Computed values

When HfTiCr₂N₄ [P2/m] (in the unit cell of HfTiV₂N₄) is calculated with PBEsol, the magnetic moment per atom is 0.5 μB/atom.
We ran PBEsol on MnVO₂S₂ [Pm] (pressurized to 8 GPa) and found that its magnetic moment per atom is 0.4 μB/atom.
We ran PBEsol on cubic perovskite KMnF₃ [Pm-3m] (ε_biax = +1% in the (001) plane) and found that its magnetic moment per atom is 0.0 μB/atom.
When PdCoPt3Ni3 [Pmm2] is calculated with PBE, the magnetic moment per atom is 0.7 μB/atom.
We ran LDA on PbMnTe₂ [C2/m] and found that its magnetic moment per atom is 0.0 μB/atom.
We ran PBE+U on Gd₅Ru₃Zn₂ [I2₁3] and found that its magnetic moment per atom is 3.6 μB/atom.
When LaYNi₂O₆ [Pmc2₁] is calculated with PBE+U, the magnetic moment per atom is 0.2 μB/atom.
In the lab, unstrained FeCl2 (R-3m) shows a saturation moment per atom of 1.467 μB (single crystal, in a saturating field, 4.2 K, saturation magnetisation above the metamagnetic transition). We ran vdW-DF2 on FeCl₂ [R-3m] (ε_biax = +0.75% in the (0001) plane) and found that its magnetic moment per atom is 1.3 μB/atom.
When La2RuAlO6 [P4/mmm] is calculated with PBEsol, the magnetic moment per atom is 0.0 μB/atom.
When antiperovskite Co3SnC [Pm-3m] is calculated with LDA, the magnetic moment per atom is 0.2 μB/atom.
We ran rev-vdW-DF2 on Mn₄SeTe₃ [P4mm] (ε_biax = +0.5% in the (001) plane) and found that its magnetic moment per atom is 0.0 μB/atom.
When Mo2V2S5Se3 [P3m1] (+0.8% uniaxial strain along [1-100]) is calculated with PBE+D3(BJ), the magnetic moment per atom is 0.1 μB/atom.
We ran r2SCAN on Mg₃MnGe₂O₈ [P2₁/c] and found that its magnetic moment per atom is 0.4 μB/atom.
When K₂SrNiN₆O₁₂ [Fm-3] is calculated with BLYP, the magnetic moment per atom is 0.1 μB/atom.
When KLaCrO₄ [I4mm] is calculated with HSEsol, the magnetic moment per atom is 0.3 μB/atom.
When SrBaRu₂O₆ [P4/mmm] (ε_biax = -1.5% in the (001) plane) is calculated with revPBE, the magnetic moment per atom is 0.3 μB/atom.
When PbFe₂O₃ [P2₁/m] is calculated with r2SCAN, the magnetic moment per atom is 0.0 μB/atom.
When Pb₂MnFeO₆ [P4/mmm] is calculated with PBE, the magnetic moment per atom is 0.7 μB/atom.
As measured, unstrained CoCr2O4 (spinel, Fd-3m) has a saturation moment per atom of 0.0257 μB (4 K). When cochromite (CoCr₂O₄) (ε_biax = -0.8% in the (001) plane) is calculated with PBEsol, the magnetic moment per atom is 1.3 μB/atom.
We ran LDA on spinel CdCr₂O₄ [Fd-3m] (ferromagnetic order) and found that its magnetic moment per atom is 0.9 μB/atom.
We ran LAK on BiMn₂VO₇ [Cm] (ε_biax = -1% in the (001) plane) and found that its magnetic moment per atom is 0.7 μB/atom.
When unstrained Li2CoCl4 (Cmmm) is measured, the saturation moment per atom is 0.34 μB (powder, in a saturating field, 2.5 K, SQUID magnetisation at 70 kOe). When Li₂CoCl₄ [Cmmm] (+1% [010] uniaxial strain) is calculated with PBEsol, the magnetic moment per atom is 0.4 μB/atom.
We ran RPBE+D3 on CeZn5 [P6/mmm] and found that its magnetic moment per atom is 0.1 μB/atom.
When MoReS₃Se [P3m1] is calculated with PBE+D3(BJ), the magnetic moment per atom is 0.1 μB/atom.